First-principles data

r2SCAN+D3(BJ) gives orthorhombic tridymite (SiO2) (C222_1, orthorhombic) (at 1.5 GPa) a volume of 14 Å³ per atom. In the lab, SiO2 (C2221) at ambient pressure shows a volume of 15.08 Å³/atom (diffraction). GGA-PBEsol gives HfAuAl (F-43m, cubic) a Poisson's ratio (Hill average) of 0.297, a longitudinal speed of sound in a polycrystal of 4.452 km/s, a transverse speed of sound in a polycrystal of 2.391 km/s and an elastic Debye temperature of 293.1 K. PET-OMAD-S (machine-learned potential) predicts that RbKCsRhH6 (P3m1) (remark: without LO-TO splitting) has a highest zone-center phonon frequency of 1817 cm⁻¹. GGA-PBEsol predicts that CaScLi2Ga2 (P-3m1, trigonal) has a bulk modulus of 42 GPa.